Calculated properties

formula	symmetry	case	functional	remark	result	expt.
trigonal In5AgY3	P31m	neutral indium vacancy (VIn) (12-fold site), 27-atom host supercell	v2-sregTM	-	electronic density of states near the Fermi level (within about 0.4 eV) 0.447 states/eV per atom	-
rhombohedral La8As3PS4	R-3m	neutral interstitial arsenic (As_i), pure-element reservoirs, 32-atom supercell	GGA-PBEsol	doubtful: a label or description may not fit the structure that was computed	E_form 1.77 eV	-
YPdSn	P31m	-	BLYP	-	electronic density of states near the Fermi level (within about 0.4 eV) 0.417 states/eV per atom	-
monoclinic ordered In0.2Ga0.8P0.8As0.2 (010) surface	Cm	3.9 Å thick film	HISS+SOC	-	EA 3.46 eV	-
monoclinic ZrTl4Se4	C2/m	-	rev-vdW-DF2	-	volume 29.0 Å³ per atom	ZrTl4Se4 (P-1): volume 28.50 Å³/atom (296 K, diffraction)
D019 GaFe3 (10-10) surface	-	13.2 Å thick film	GGA-PBEsol	-	computed band-gap energy 0.00 eV	-
hexagonal CuZr5Sb3	P63/mcm	lithium substituting for copper (LiCu), sublattice concentration 1/4	r²SCAN	-	lattice constant a 8.617 Å; c 5.827 Å; avg. dopant–NN distance (8 neighbors) 2.808 Å; change in average atomic volume 0.213 %	-
monoclinic TaHf2Se3Te3	Cm	isolated sheet, layer count 1	TM	-	WF 4.70 eV	-
NbIr3	Pm-3m	-	HSE06	-	electronic density of states near the Fermi level (within about 0.2 eV) 0.243 states/eV per atom; average Fermi velocity 8.040 10⁵ m/s	-
Pt2Cu	Cmcm	(001) surface, 5.8 Å film	MEAM (force field)	-	γ_surf 2.08 J m⁻²	-
trigonal Al2ZnAu2La (11-20) surface	P-3m1	6.6 Å thick film	r2SCAN+SOC	-	computed band-gap energy 0.00 eV	-
cubic Pt7Sc	Fm-3m	neutral platinum vacancy (VPt) (next to 12 Pt), 32-atom host supercell	HSE06	-	electronic density of states near the Fermi level (within about 0.4 eV) 0.756 states/eV per atom	-
tetragonal Mo5VTi2	I4/mmm	tantalum substituting for vanadium (Ta_V), sublattice concentration 1/4	HSE06	-	electronic density of states near the Fermi level (within about 0.4 eV) 0.858 states/eV per atom	-
cubic AlTa6Ge	Pm-3	antimony substituting for germanium (SbGe), sublattice concentration 1/4	r2SCAN+SOC	-	substitutional energy 0.13 eV	-
monoclinic AgCsS3	C2/c	-	MACE-MPA-0 (machine-learned potential)	-	lowest ω_opt(Γ) (< 0 if imaginary) 31.08 cm^-1	-
trigonal TaZrSeTe3	P3m1	neutral antisite tellurium on the selenium sublattice (TeSe), 24-atom host supercell	r2SCAN+D3(BJ)	-	electronic density of states near the Fermi level (within about 0.4 eV) 0.412 states/eV per atom	-
Cu4MnTe2Se2	C2	-	HSE06	-	highest spin magnetic moment among all atomic sites 4.184 μB	-
rhombohedral Ag2NaSbBr6	R3	neutral interstitial silver (Ag_i), 30-atom host supercell	HSE06	-	computed widest gap in the density of states around E_F 1.410 eV; computed energy separation between the highest filled and lowest empty states 0.674 eV; total spin moment per cell 1 μB; highest spin magnetic moment among all atomic sites 0.262 μB	-
Y2Ge	P31m	neutral Ge vacancy (site 1 of 2), 27-atom cell	r²SCAN	-	electronic density of states near the Fermi level (within about 0.4 eV) 1.155 states/eV per atom	-
CaTiIr2Ge	I-4m2	neutral Ti vacancy, 25-atom cell, from the pure elements	LDA	doubtful: it includes the strain energy of another functional's geometry	E_form 3.01 eV	-
hexagonal CuY3SiS7	P63	antimony substituting for sulfur (SbS) (site 2 of 3), sublattice concentration 1/14	LDA	doubtful: it includes the strain energy of another functional's geometry	substitutional energy 4.05 eV	-
orthorhombic RuNb5	Cmmm	-	PET-OMAD-S (machine-learned potential)	-	volume 16.8 Å³ per atom	-
tetragonal SnIn4Mg4 (001) surface	I4/mmm	4.4 Å thick film	GGA-PBEsol	-	WF 3.78 eV	-
Ni3V	-	(10-10) thin film, approximately 8 Å thick, with Co on the outermost Ni sites	r²SCAN	doubtful	WF 4.88 eV	-